Formula & Symmetry & Case & experiment & Theory & Theoretical band gap [eV] \\
\hline
scandium aluminate & I4/mcm & - & - & MS2 & 3.13 \\
Ag6AsPS6 & R3 & uniaxial strain ∥ [0001]: +2.4% & - & HSE06@PBE & 1.93 \\
CoNi2Al3 & P4/mmm & shear strain of +6.75% between the [100] and [001] directions & - & r²SCAN+rVV10 & 0.00 \\
YLuAl2O6 & P-3m1 & -1% (10-10) biaxial strain & - & r²SCAN & 4.28 \\
Pb3Ti2SnO9 & Cm & -1% uniaxial strain along [001] & - & BLYP & 2.13 \\
In8P3As5 & Pm & Pm order with 46% unlike pairs & - & HSE06 & 0.71 \\
ZrTiCu2 & Cm & uniaxial strain ∥ [001]: +0.5% & - & PBEsol & 0.00 \\
B20 cobalt monogermanide & P213 & P = 2 GPa & CoGe (P213) at ambient pressure: band gap 0 eV (metallic, no gap) & WC & 0.00 \\